Computed values

formula & space group & system & theory & mean atomic volume [A^3/atom] & measured \\
\hline
pentlandite Co9S8 & - & under biaxial strain of +1.5% in the (110) plane & DFT-r2SCAN & 13.7 & unstrained Co9S8 (Fm-3m): volume 14.39 Å³/atom (diffraction) \\
BaSrHfZrO6 & F-43m & - & DFT-PBEsol & 14.2 & - \\